First-principles data

ordered Mg0.5Zn0.5Se0.75Te0.25 [Cm] by r²SCAN -> cell volume per atom 26 Å³ per atom
Ca2AuBi [Fm-3m] by MS2 -> E_f -0.8 eV/atom
LuScAl2O6 [R3] by PBEsol -> cell volume per atom 10 Å³ per atom
MnRh2Al3 [P4/mmm], (001) in-plane biaxial strain of +0.75% by HSE06 -> cell volume per atom 14 Å³ per atom
ordered Mg0.5Hg0.5S [Pmc2_1] by PBEsol (remark: doubtful) -> static k value 11
rhombohedral elemental antimony by SevenNet-l3i5 (machine-learned potential) (remark: without LO-TO splitting) -> highest-frequency Γ mode without LO–TO splitting 150 cm⁻¹ [experimental value: highest zone-centre phonon = 150 cm⁻¹ (at room temperature, by Raman spectroscopy, on crystalline antimony of 99.999% purity)]
Cd2ThS4 [Cmmm] by PBEsol -> E_f -1.1 eV/atom
ordered Mg0.25Zn0.75Se0.5S0.25Te0.25 [Cm] by PBEsol -> E_f -0.7 eV/atom